Q: What does r2SCAN meta-GGA give for VCr2Ga (space group Ama2)?
A: The d ln μ/d ln V of the magnetic moment μ is 1.36 and the bulk modulus of elasticity is 104 GPa.

Task: estimate the r2SCAN meta-GGA result for ordered MnSb0.25As0.75 (space group P-6m2).
Answer: d ln μ/d ln V of the magnetic moment μ 0.81 and bulk modulus of elasticity 57.3 GPa

Task: estimate the r2SCAN meta-GGA result for FeAlB (space group Pmma).
Answer: d ln μ/d ln V of the magnetic moment μ 3.50 and bulk modulus of elasticity 183 GPa

Task: estimate the r2SCAN meta-GGA result for TiCr2Ni9 (space group P4/mmm).
Answer: d ln μ/d ln V of the magnetic moment μ 1.91 and bulk modulus of elasticity 199 GPa

Q: What does r2SCAN meta-GGA give for Sr2YZrO6 (space group P21/c)?
A: The d ln μ/d ln V of the magnetic moment μ is 0.32 and the bulk modulus of elasticity is 127 GPa.

Experimentally, GaV4S8 (F-43m) has a bulk modulus of 116.3 GPa (single crystal, 295 K, single-crystal synchrotron X-ray diffraction in a diamond anvil cell).
Task: estimate the r2SCAN meta-GGA result for lacunar spinel GaV4S8 (space group F-43m).
Answer: d ln μ/d ln V of the magnetic moment μ 0.31 and bulk modulus of elasticity 81.3 GPa

Q: What does r2SCAN+U give for maricite NaFePO4?
A: The d ln μ/d ln V of the magnetic moment μ is 0.01 and the bulk modulus of elasticity is 94.6 GPa.

Q: What does r2SCAN+U give for Ca3Fe2W2O12 (space group Pm)?
A: The d ln μ/d ln V of the magnetic moment μ is 0.05 and the bulk modulus of elasticity is 165 GPa.

Task: estimate the r2SCAN+rVV10 result for BaMnSe3 (space group P63/mmc).
Answer: d ln μ/d ln V of the magnetic moment μ 0.39 and bulk modulus of elasticity 44.7 GPa

Q: What does r2SCAN meta-GGA give for ScFeSi (space group Pnma)?
A: The d ln μ/d ln V of the magnetic moment μ is 1.28 and the bulk modulus of elasticity is 111 GPa.

Q: What does r2SCAN meta-GGA give for HfFeAl (space group Imma)?
A: The d ln μ/d ln V of the magnetic moment μ is 1.45 and the bulk modulus of elasticity is 135 GPa.

Q: What does r2SCAN meta-GGA give for Nb4Co2C (space group Fd-3m)?
A: The d ln μ/d ln V of the magnetic moment μ is 1.72 and the bulk modulus of elasticity is 216 GPa.

Q: What does r2SCAN meta-GGA give for tau-Ni21Al2B6?
A: The d ln μ/d ln V of the magnetic moment μ is 3.25 and the bulk modulus of elasticity is 241 GPa.

Q: What does r2SCAN+rVV10 give for Ta3Te2Se4 (space group P-6m2)?
A: The d ln μ/d ln V of the magnetic moment μ is 0.87 and the bulk modulus of elasticity is 30.6 GPa.

Q: What does r2SCAN meta-GGA give for MnFeGe (space group P-3m1)?
A: The d ln μ/d ln V of the magnetic moment μ is 1.36 and the bulk modulus of elasticity is 86.8 GPa.

Task: estimate the r2SCAN meta-GGA result for CrTiN (space group P4/nmm).
Answer: d ln μ/d ln V of the magnetic moment μ 2.94 and bulk modulus of elasticity 187 GPa

Task: estimate the r2SCAN meta-GGA result for Ba3AgRu2O9 (space group P-3m1).
Answer: d ln μ/d ln V of the magnetic moment μ -0.33 and bulk modulus of elasticity 111 GPa

Q: What does r2SCAN meta-GGA give for TiTaC (space group P3m1)?
A: The d ln μ/d ln V of the magnetic moment μ is 0.98 and the bulk modulus of elasticity is 205 GPa.

Task: estimate the r2SCAN meta-GGA result for Ce3AlTiS7 (space group P63).
Answer: d ln μ/d ln V of the magnetic moment μ 0.06 and bulk modulus of elasticity 57.2 GPa

Q: What does r2SCAN meta-GGA give for Sc3CrC4 (space group Immm)?
A: The d ln μ/d ln V of the magnetic moment μ is 0.93 and the bulk modulus of elasticity is 172 GPa.

Task: estimate the r2SCAN meta-GGA result for Ti3Rh (space group Cmcm).
Answer: d ln μ/d ln V of the magnetic moment μ 3.07 and bulk modulus of elasticity 148 GPa

Q: What does r2SCAN meta-GGA give for Sc12Ni6Sn (space group Im-3)?
A: The d ln μ/d ln V of the magnetic moment μ is 0.94 and the bulk modulus of elasticity is 81.5 GPa.

Q: What does r2SCAN meta-GGA give for V2NiSi (space group P4/mmm)?
A: The d ln μ/d ln V of the magnetic moment μ is 3.98 and the bulk modulus of elasticity is 182 GPa.

Task: estimate the r2SCAN meta-GGA result for Sc4PtC2 (space group Cmcm).
Answer: d ln μ/d ln V of the magnetic moment μ 0.34 and bulk modulus of elasticity 126 GPa

Task: estimate the r2SCAN meta-GGA result for HfMn4Ga (space group F-43m).
Answer: d ln μ/d ln V of the magnetic moment μ 1.99 and bulk modulus of elasticity 77.7 GPa

Task: estimate the r2SCAN meta-GGA result for V2RhGa (space group I4/mmm).
Answer: d ln μ/d ln V of the magnetic moment μ 4.07 and bulk modulus of elasticity 201 GPa

Task: estimate the r2SCAN meta-GGA result for Hf2Mn2Al (space group P4/mbm).
Answer: d ln μ/d ln V of the magnetic moment μ 0.95 and bulk modulus of elasticity 108 GPa

Task: estimate the r2SCAN meta-GGA result for La3Zn2Al (space group P4/mmm).
Answer: d ln μ/d ln V of the magnetic moment μ 5.53 and bulk modulus of elasticity 48.1 GPa

Task: estimate the r2SCAN meta-GGA result for TaMnRu2 (space group P4/mmm).
Answer: d ln μ/d ln V of the magnetic moment μ 0.53 and bulk modulus of elasticity 239 GPa

Task: estimate the r2SCAN+rVV10 result for SrMnZnP (space group P4/nmm).
Answer: d ln μ/d ln V of the magnetic moment μ 0.56 and bulk modulus of elasticity 47.5 GPa

Q: What does r2SCAN meta-GGA give for VFeRhPt (space group Pmmm)?
A: The d ln μ/d ln V of the magnetic moment μ is 1.14 and the bulk modulus of elasticity is 216 GPa.

Task: estimate the r2SCAN meta-GGA result for LaMnPdGe2 (space group I-4m2).
Answer: d ln μ/d ln V of the magnetic moment μ 0.29 and bulk modulus of elasticity 99.8 GPa